We ran MACE-MPA-0 (machine-learned potential) on germanium antimonide [Fm-3m, No. 225] and found that its volume is 25 Å³/atom.
When 8H-carborundum [P6<sub>3</sub>mc, No. 186] (+0.75% uniaxial deformation along [11-20]) is calculated with HSE06, the calculated band gap is 2.6 eV. Measurements on unstrained SiC (8H, P63mc) find a band gap of 2.86 eV (indirect, exciton gap).
When LuSbPNF2 [Pm] (+2.4% biaxial strain in the (010) plane) is calculated with PBE, the energy relative to the unstrained cell is 7.823 meV/atom and the mean in-plane stress, positive in tension is 2.950 GPa.
We ran r²SCAN0 on cinnabar-type cadmium(II) telluride (+0.75% biaxial strain parallel to (0001)) and found that its calculated band gap is 1.7 eV. As measured, unstrained CdTe (F-43m) has a band gap of 1.44 eV.
When L12 AgAu<sub>3</sub> [Pm-3m, No. 221] is calculated with PBEsol, the bulk modulus is 160 GPa.
We ran PBE on GaN<sub>4</sub>ScY<sub>2</sub> [I4/mmm, No. 139] and found that its formation energy is -1.2 eV/atom.
When FeGeRh [P-62m, No. 189] is calculated with PBEsol, the lattice constant a is 6.441 Å, the lattice constant c is 3.460 Å, the density is 9.272 g/cm³, the mean distance to the nearest neighbour is 2.463 Å, the shortest distance from Ge to its first shell of neighbours is 2.396 Å and the longest distance from Ge to its first shell of neighbours is 2.618 Å.
We ran PBE on lanthanum yttriate [P3m1, No. 156] and found that its formation energy is -3.4 eV/atom.
We ran LDA+U on HfO<sub>6</sub>Sr<sub>2</sub>Ti [Amm2, No. 38] and found that its electron effective mass is 1.83 m_e.
We ran PBEsol on As<sub>2</sub>GeS<sub>2</sub>Te<sub>2</sub> [Cm, No. 8] and found that its shortest distance from As to its first shell of neighbours is 2.210 Å.
We ran LAK on Hf<sub>2</sub>Ni<sub>3</sub>Si<sub>4</sub> [Cmce, No. 64] (+3% biaxial strain parallel to (001)) and found that its calculated band gap is 0.0 eV.
We ran revPBE on BiBr<sub>4</sub>Tl [Cmmm, No. 65] and found that its hole mass (harmonic mean over directions) is 0.515 m_e.